Calculated properties

Within vdW-DF2, red bronze Mo₃KO₉ is found to have an atomic volume of 14.6 Å3/atom. In experiments on it, the volume is 13.59 Å³/atom (diffraction).
Within DFT (PBEsol), Ga₄Pb₄GeS₁₂ [P4̄2₁c, No. 114] is found to have an a-axis lattice constant of 12.668 Å and a lattice constant c of 6.023 Å. Experimentally, it has a = 12.673, c = 6.128 Å.
tetragonal perovskite TiBaO₃ was studied in r2SCAN0, where its computed electronic band gap equals 4.43 eV. When it is measured, the band gap is 3.3 eV (tetragonal).
Ni₃Ce₇ [P6₃mc, No. 186] was studied in r2SCAN meta-GGA, where its a-axis lattice constant equals 9.637 Å and its lattice constant c equals 6.132 Å.